First-principles data

Crystal, Symmetry, System, Method, Result, experiment
Sr₂Ru₂NiIrAs₄, C222, -, r2SCAN+SOC, atomic volume 19.7 Å³/atom, -
In₃GaP₄, P-4m2, constrained to the In₃GaAs₄ lattice, mTASK, calculated smallest valence-to-conduction band gap at the same k-point 1.291 eV, "In0.75Ga0.25P (P63mc): band gap = 1.6 eV (nanostructure, 10 K, photoluminescence assigned to band-to-band emission)"